Calculated properties

VO₂(ClO₂) [P2₁, #4]; r²SCAN+rVV10; theoretical lowest direct bandgap: 1.62 eV
TlLuF6 [R-3]; HSE06; theoretical lowest direct bandgap: 6.29 eV
Ba₂B₆O₉(OH)₄ [P2₁, #4]; HSE06; theoretical lowest direct bandgap: 7.23 eV
MgInBr₃ [R3̄, #148]; HSE06; theoretical lowest direct bandgap: 3.56 eV
tetragonal silicon(IV) sulfide; HSE06; theoretical lowest direct bandgap: 4.41 eV; crystal density: 2.26 g/cc; vs experiment: SiS2 (Ibam): density = 2020 kg/m³ (298 K)
KZnSb [P6₃/mmc, #194]; HSE06; theoretical lowest direct bandgap: 1.25 eV; crystal density: 3.95 g/cc; energy relative to the most stable decomposition products: -104 meV atom⁻¹
LiNbTeO₅ [P2₁, #4]; r2SCAN; theoretical lowest direct bandgap: 2.93 eV
Li2GaAlTe4 [I-4]; HSE06; theoretical lowest direct bandgap: 2.89 eV; theoretical band gap including spin-orbit coupling: 2.27 eV
LiBaCl3 [R-3c]; HSE06; theoretical lowest direct bandgap: 6.31 eV
NaLiTe [P4/nmm, #129]; r²SCAN+rVV10; theoretical lowest direct bandgap: 3.03 eV
Li6NCl3 [I4/m]; HSE06; theoretical lowest direct bandgap: 3.90 eV
PbSnI4 [Pmm2]; HSE06; theoretical lowest direct bandgap: 2.06 eV; theoretical band gap including spin-orbit coupling: 1.63 eV
matlockite-type bismuthyl chloride; HSE06; theoretical lowest direct bandgap: 4.10 eV; vs experiment: smallest direct gap = 3.5 eV (298 K, optical absorption)
AgSiP [R3m, #160]; HSE06; theoretical lowest direct bandgap: 1.73 eV; crystal density: 4.43 g/cc
BeSbAs [Pna21]; HSE06; theoretical lowest direct bandgap: 1.66 eV
hexagonal boron nitride; HSE06; theoretical lowest direct bandgap: 6.06 eV; vs experiment: BN (hexagonal (h-BN), P63/mmc): smallest direct gap = 6.4 eV (film, 300 K, photocurrent spectroscopy)